Computed values

When Ga<sub>5</sub>InSb<sub>6</sub> (space group P-4m2) is calculated with r2SCAN, the atomic volume is 29.8 A^3/atom.

When Y<sub>2</sub>Mg (space group P4/mmm) is calculated with HSE06, the atomic volume is 30.0 A^3/atom.

We ran optB88-vdW on Ge3Si (space group P-4m2) and found that its atomic volume is 23.2 A^3/atom.

We ran PBEsol on HfLa<sub>2</sub>MgO<sub>6</sub> (space group C2/m) and found that its atomic volume is 12.9 A^3/atom.

When ordered BeZn<sub>0.5</sub>Cd<sub>0.5</sub>Se<sub>2</sub> (space group I-4) is calculated with r2SCAN, the atomic volume is 21.0 A^3/atom.

We ran GFN1-xTB (tight binding) on CdPb<sub>4</sub>Te<sub>5</sub> (space group I4/mmm) and found that its atomic volume is 30.0 A^3/atom.

We ran PET-MAD-S 1.6 (machine-learned potential) on Al<sub>6</sub>PdLu<sub>2</sub> (space group P-3m1) and found that its atomic volume is 18.1 A^3/atom.

When CrF<sub>4</sub> (space group P2<sub>1</sub>/c) is calculated with vdW-DF2, the atomic volume is 12.5 A^3/atom. Measurements on CrF4 (C2/c) find a volume of 12.42 Å³/atom (diffraction).